* MgO (magnesium oxide), at 4.5 GPa: GGA-PBEsol lattice parameter along the a axis 4.179 angstrom, crystal density 3.669 g cm⁻³, avg. NN distance r<sub>NN</sub> 2.089 angstrom, minimum distance from O to its nearest neighbors 2.089 angstrom, maximum first-shell bond length around oxygen 2.089 angstrom, relative volume change -2.666 % [measured: MgO (face-centred cubic, Fm-3m) at ambient pressure: a = 4.213 Å; MgO (periclase, cubic, Fm-3m) at ambient pressure: density = 3.6 g/cm³]
* rhombohedral aluminum carbide [R-3m], at 2 GPa: GGA-PBEsol lattice parameter along the a axis 3.326 angstrom, cell parameter along the c axis 24.88 angstrom, crystal density 3.009 g cm⁻³, avg. NN distance r<sub>NN</sub> 1.958 angstrom, minimum distance from C to its nearest neighbors 1.913 angstrom, maximum first-shell bond length around carbon 2.161 angstrom [measured: Al4C3 (D7_1, R-3m) at ambient pressure: a = 3.32, c = 24.95 Å; Al4C3 (R-3m) at ambient pressure: density = 2.99 g/cm³ (theoretical density)]
* tetragonal PTO [P4mm], -1% biaxial strain in the (001) plane: GGA-PBEsol lattice parameter along the a axis 3.823 angstrom, crystal density 7.811 g cm⁻³, avg. NN distance r<sub>NN</sub> 1.982 angstrom, minimum distance from Pb to its nearest neighbors 2.479 angstrom, maximum first-shell bond length around lead 2.778 angstrom, strain perpendicular to the (001) plane 3.540 % [measured: unstrained PbTiO3 (macedonite, tetragonal, P4mm): density = 7.82 g/cm³ (natural mineral); unstrained PbTiO3 (tetragonal perovskite, P4mm): a = 3.902, c = 4.143 Å]
* CaC2-I [I4/mmm], +0.5% uniaxial strain along [110]: r²SCAN lattice parameter along the a axis 3.880 angstrom, cell parameter along the c axis 6.404 angstrom, crystal density 2.208 g cm⁻³, avg. NN distance r<sub>NN</sub> 1.694 angstrom, minimum distance from Ca to its nearest neighbors 2.575 angstrom, maximum first-shell bond length around calcium 2.822 angstrom [measured: unstrained CaC2 (C11 tetragonal, I4/mmm): a = 3.87, c = 6.37 Å; unstrained CaC2 (tetragonal, I4/mmm): density = 2.22 g/cm³ (298 K)]
* wurtzite zinc sulphide [P6<sub>3</sub>mc], at 4 GPa: GGA-PBEsol lattice parameter along the a axis 3.720 angstrom, cell parameter along the c axis 6.117 angstrom, crystal density 4.415 g cm⁻³, avg. NN distance r<sub>NN</sub> 2.283 angstrom, minimum distance from S to its nearest neighbors 2.283 angstrom, maximum first-shell bond length around sulfur 2.285 angstrom [measured: ZnS (wurtzite 2H, P63mc) at ambient pressure: density = 4.09 g/cm³ (X-ray density); ZnS (wurtzite, P63mc) at ambient pressure: a = 3.81, c = 6.23 Å]
* tetragonal intermetallic TiCd [P4/nmm]: GGA-PBEsol lattice parameter along the a axis 2.864 angstrom, cell parameter along the c axis 8.865 angstrom, crystal density 7.322 g cm⁻³, avg. NN distance r<sub>NN</sub> 2.837 angstrom, minimum distance from Cd to its nearest neighbors 2.864 angstrom, maximum first-shell bond length around cadmium 3.106 angstrom [measured: a = 2.904, c = 8.954 Å (X-ray powder photographs)]
* trigonal rubidium platinum carbide Rb<sub>2</sub>PtC<sub>2</sub> [P-3m1], +3% biaxial strain in the (0001) plane: GGA-PBEsol lattice parameter along the a axis 5.511 angstrom, cell parameter along the c axis 5.181 angstrom, crystal density 4.753 g cm⁻³, avg. NN distance r<sub>NN</sub> 2.193 angstrom, minimum distance from Pt to its nearest neighbors 1.951 angstrom, maximum first-shell bond length around platinum 1.951 angstrom [measured: unstrained Rb2PtC2 (P-3m1): a = 5.369, c = 5.224 Å (diffraction)]
* cubic niobium monocarbide, at 6 GPa: GGA-PBEsol lattice parameter along the a axis 4.423 angstrom, crystal density 8.053 g cm⁻³, avg. NN distance r<sub>NN</sub> 2.212 angstrom, minimum distance from C to its nearest neighbors 2.212 angstrom, maximum first-shell bond length around carbon 2.212 angstrom, relative volume change -1.789 % [measured: NbC (cubic, Fm-3m) at ambient pressure: density = 7.82 g/cm³ (298 K); NbC (fcc, Fm-3m) at ambient pressure: a = 4.46 Å]
* D022-Ga<sub>3</sub>Ti, +0.5% biaxial strain in the (001) plane: GGA-PBEsol lattice parameter along the a axis 3.764 angstrom, cell parameter along the c axis 8.655 angstrom, crystal density 6.962 g cm⁻³, avg. NN distance r<sub>NN</sub> 2.662 angstrom, minimum distance from Ga to its nearest neighbors 2.662 angstrom, maximum first-shell bond length around gallium 2.868 angstrom [measured: unstrained Ga3Ti (TiAl3 type (DO22), I4/mmm): a = 3.79 Å]
* rock-salt zirconium carbide [Fm-3m]: GGA-PBEsol lattice parameter along the a axis 4.671 angstrom, crystal density 6.727 g cm⁻³, avg. NN distance r<sub>NN</sub> 2.336 angstrom [measured: a = 4.694 Å, density = 6730 kg/m³, or 6.73 g/cm³]
* 3C-aluminum nitride: GGA-PBEsol lattice parameter along the a axis 4.378 angstrom, crystal density 3.245 g cm⁻³, avg. NN distance r<sub>NN</sub> 1.896 angstrom, mean N–neighbor distance (4 nearest neighbors) 1.896 angstrom [measured: a = 4.38 Å (zincblende); AlN (wurtzite, P63mc): density = 3.26 g/cm³ (300 K)]
* ZnO [F-43m], -4.5% uniaxial strain along [111]: GGA-PBEsol lattice parameter along the a axis 4.526 angstrom, crystal density 5.842 g cm⁻³, avg. NN distance r<sub>NN</sub> 1.961 angstrom, minimum distance from O to its nearest neighbors 1.961 angstrom, maximum first-shell bond length around oxygen 1.962 angstrom, mean transverse normal strain 1.391 % [measured: unstrained ZnO (hexagonal, P63mc): density = 5606 kg/m³, or 5.606 g/cm³ (293 K); unstrained ZnO (zinc-blende, F-43m): a = 4.47 Å]